DFT results

Task: estimate the r2SCAN meta-GGA result for Ni5 Ru4 in I4/mmm.
Answer: mass density 10.80 g/cc, mean nearest-neighbour (NN) spacing 2.537 Å, lattice parameter a 7.650 Å, c-axis length 3.667 Å and mean Ru-site bond distance (CN = 12) 2.569 Å

Task: estimate the r2SCAN meta-GGA result for Bi1 Ge1 S2 Sc1 Y3 in Pm.
Answer: mass density 5.675 g/cc, mean nearest-neighbour (NN) spacing 2.795 Å, lattice parameter a 7.005 Å, unit-cell parameter b 4.090 Å, c-axis length 7.098 Å and β angle of the conventional unit cell 108.9 deg

Q: What does GGA-PBEsol give for Ag1 Co8 in I4/mmm?
A: The mass density is 9.645 g/cc, the mean nearest-neighbour (NN) spacing is 2.376 Å, the lattice parameter a is 7.515 Å, the c-axis length is 3.532 Å and the mean Ag-site bond distance (CN = 12) is 2.583 Å.

Q: What does rev-vdW-DF2 give for V3S2Te4 in P3m1?
A: The mass density is 5.955 g/cc, the mean nearest-neighbour (NN) spacing is 2.589 Å, the lattice parameter a is 3.417 Å, the c-axis length is 20.06 Å and the mean V-site bond distance (CN = 6) is 2.591 Å.

Task: estimate the r2SCAN+rVV10 result for carbon diselenide in P63/mmc.
Answer: mass density 5.692 g/cc, mean nearest-neighbour (NN) spacing 2.304 Å, lattice parameter a 3.007 Å, c-axis length 12.66 Å and minimum pair distance r_min around C sites 2.304 Å

Task: estimate the r2SCAN meta-GGA result for Ga2 O5 Zr1 in Cmcm.
Answer: mass density 5.313 g/cc, mean nearest-neighbour (NN) spacing 1.938 Å, lattice parameter a 3.701 Å, unit-cell parameter b 9.949 Å, c-axis length 10.55 Å and mean Zr-site bond distance (CN = 6) 2.108 Å

Task: estimate the GGA-PBEsol result for Ag1 Co2 in I4/mmm.
Answer: mass density 9.934 g/cc, mean nearest-neighbour (NN) spacing 2.442 Å, lattice parameter a 2.664 Å, c-axis length 10.64 Å and mean Co-site bond distance (CN = 12) 2.574 Å

Task: estimate the GGA-PBEsol result for Al1 Mn1 Ru1 Zr1 in F-43m.
Answer: mass density 7.715 g/cc, mean nearest-neighbour (NN) spacing 2.676 Å, lattice parameter a 6.180 Å and mean Mn-site bond distance (CN = 8) 2.676 Å

Task: estimate the r2SCAN meta-GGA result for Co3 W1 in R-3m.
Answer: mass density 13.18 g/cc, mean nearest-neighbour (NN) spacing 2.480 Å, lattice parameter a 5.052 Å, c-axis length 18.50 Å and mean W-site bond distance (CN = 12) 2.532 Å

Q: What does r2SCAN meta-GGA give for iron telluride in P63/mmc?
A: The mass density is 7.627 g/cc, the mean nearest-neighbour (NN) spacing is 2.658 Å, the lattice parameter a is 4.254 Å, the c-axis length is 5.098 Å and the mean Fe-site bond distance (CN = 6) is 2.694 Å.
Experiment gives it a = 3.8, c = 5.651 Å (NiAs type, 298 K). Experiment gives FeTe (tetragonal, P4/nmm) a density of 6.8 g/cm³ (298 K).

Task: estimate the r2SCAN meta-GGA result for CoNi4Cu3 in Cmmm.
Answer: mass density 9.221 g/cc, mean nearest-neighbour (NN) spacing 2.454 Å, lattice parameter a 6.853 Å, unit-cell parameter b 7.146 Å, c-axis length 3.562 Å and mean Cu-site bond distance (CN = 12) 2.492 Å

Task: estimate the r2SCAN+rVV10 result for S2 Se2 Sn1 W1 in C2/m.
Answer: mass density 6.269 g/cc, mean nearest-neighbour (NN) spacing 2.501 Å, lattice parameter a 13.28 Å, unit-cell parameter b 3.503 Å, c-axis length 6.644 Å and β angle of the conventional unit cell 116.0 deg

Q: What does r2SCAN meta-GGA give for Sc5RhPt4 in P4/mmm?
A: The mass density is 10.48 g/cc, the mean nearest-neighbour (NN) spacing is 2.830 Å, the lattice parameter a is 3.281 Å, the c-axis length is 16.31 Å and the mean Pt-site bond distance (CN = 8) is 2.842 Å.

Task: estimate the r2SCAN meta-GGA result for Ga2 Pd1 Sc2 in Amm2.
Answer: mass density 6.160 g/cc, mean nearest-neighbour (NN) spacing 2.685 Å, lattice parameter a 3.200 Å, unit-cell parameter b 4.286 Å, c-axis length 13.20 Å and mean Pd-site bond distance (CN = 9) 2.768 Å

Task: estimate the GGA-PBEsol result for EuRu4Sb12 in Im-3.
Answer: mass density 8.413 g/cc, mean nearest-neighbour (NN) spacing 2.659 Å, lattice parameter a 9.269 Å and mean Eu-site bond distance (CN = 12) 3.486 Å
Measurements on it find a = 9.282 Å (filled skutterudite).

Task: estimate the r2SCAN meta-GGA result for CdSr2PtO5 in Immm.
Answer: mass density 7.091 g/cc, mean nearest-neighbour (NN) spacing 2.182 Å, lattice parameter a 3.886 Å, unit-cell parameter b 5.869 Å and c-axis length 11.56 Å

Task: estimate the HSE06+D3 result for Ag1 Br2 Cl2 Tl1 in Cm.
Answer: mass density 5.329 g/cc, mean nearest-neighbour (NN) spacing 2.639 Å, lattice parameter a 13.70 Å, unit-cell parameter b 4.055 Å, c-axis length 6.921 Å and β angle of the conventional unit cell 118.3 deg

Q: What does r2SCAN meta-GGA give for Cu1 In1 Pd1 Zr1 in P-43m?
A: The mass density is 9.126 g/cc, the mean nearest-neighbour (NN) spacing is 2.784 Å and the lattice parameter a is 6.492 Å.

Q: What does r2SCAN meta-GGA give for Ba2 Cd1 S3 in P-3m1?
A: The mass density is 4.745 g/cc, the mean nearest-neighbour (NN) spacing is 3.001 Å, the lattice parameter a is 4.338 Å, the c-axis length is 10.37 Å and the mean Cd-site bond distance (CN = 6) is 2.860 Å.

Task: estimate the r2SCAN meta-GGA result for Bi2 Ge2 Se7 in C2/m.
Answer: mass density 5.522 g/cc, mean nearest-neighbour (NN) spacing 2.454 Å, lattice parameter a 9.550 Å, unit-cell parameter b 11.29 Å, c-axis length 6.329 Å and β angle of the conventional unit cell 100.4 deg

Task: estimate the GGA-PBEsol result for Be1 Li2 Si1 Te4 in P1.
Answer: mass density 4.125 g/cc, mean nearest-neighbour (NN) spacing 2.458 Å, lattice parameter a 7.244 Å, unit-cell parameter b 7.325 Å and c-axis length 8.876 Å

Q: What does HSE06 hybrid DFT give for Al1 Cu2 In5 P4 S4 in I-42m?
A: The mass density is 4.457 g/cc, the mean nearest-neighbour (NN) spacing is 2.408 Å, the lattice parameter a is 5.702 Å, the c-axis length is 22.47 Å and the mean Al-site bond distance (CN = 4) is 2.372 Å.

Q: What does GGA-PBEsol give for Al2 Fe2 Hf2 Pd1 Rh1 in P-4m2?
A: The mass density is 10.49 g/cc, the mean nearest-neighbour (NN) spacing is 2.655 Å, the lattice parameter a is 4.340 Å, the c-axis length is 6.152 Å and the mean Hf-site bond distance (CN = 8) is 2.660 Å.

Task: estimate the r2SCAN meta-GGA result for Li4 Pt5 in I4/mmm.
Answer: mass density 12.81 g/cc, mean nearest-neighbour (NN) spacing 2.584 Å, lattice parameter a 8.258 Å, c-axis length 3.813 Å and mean Pt-site bond distance (CN = 12) 2.699 Å

Task: estimate the r2SCAN meta-GGA result for Co1 Ir2 W1 in Amm2.
Answer: mass density 19.00 g/cc, mean nearest-neighbour (NN) spacing 2.636 Å, lattice parameter a 4.312 Å, unit-cell parameter b 5.432 Å, c-axis length 9.361 Å and mean W-site bond distance (CN = 12) 2.688 Å

Task: estimate the GGA-PBEsol result for C4 Hf3 N1 Zr2 in R3m.
Answer: mass density 10.55 g/cc, mean nearest-neighbour (NN) spacing 2.284 Å, lattice parameter a 3.265 Å, c-axis length 39.90 Å and mean Zr-site bond distance (CN = 6) 2.317 Å

Task: estimate the GGA-PBEsol result for B4 La1 Nb1 in P6/mmm.
Answer: mass density 6.952 g/cc, mean nearest-neighbour (NN) spacing 2.091 Å, lattice parameter a 3.133 Å, c-axis length 7.729 Å and mean La-site bond distance (CN = 12) 2.867 Å

Q: What does rVV10 give for Mn1 O4 Rh1 in P21?
A: The mass density is 5.403 g/cc, the mean nearest-neighbour (NN) spacing is 1.942 Å, the lattice parameter a is 2.987 Å, the unit-cell parameter b is 8.775 Å, the c-axis length is 5.203 Å and the β angle of the conventional unit cell is 90.29 deg.

Q: What does r2SCAN meta-GGA give for Al1 Cu1 Ir1 Nb1 in P42/mmc?
A: The mass density is 10.62 g/cc and the mean nearest-neighbour (NN) spacing is 2.677 Å.

Q: What does r2SCAN meta-GGA give for Ba2 Ge1 Mg6 Si2 in Ima2?
A: The mass density is 3.190 g/cc, the mean nearest-neighbour (NN) spacing is 2.872 Å, the lattice parameter a is 9.219 Å, the unit-cell parameter b is 14.66 Å and the c-axis length is 8.461 Å.

Q: What does r2SCAN meta-GGA give for Hf1 N4 Ti2 Zr1 in R3m?
A: The mass density is 8.186 g/cc, the mean nearest-neighbour (NN) spacing is 2.185 Å, the lattice parameter a is 3.118 Å, the c-axis length is 30.47 Å and the mean Ti-site bond distance (CN = 6) is 2.163 Å.

Task: estimate the r2SCAN meta-GGA result for F6 Na1 W1 in Fm-3m.
Answer: mass density 3.729 g/cc, mean nearest-neighbour (NN) spacing 1.948 Å, lattice parameter a 8.298 Å and mean W-site bond distance (CN = 6) 1.906 Å
Experiment gives F6 Na1 W1 (Fm-3m) a = 8.18 Å (powder X-ray diffraction).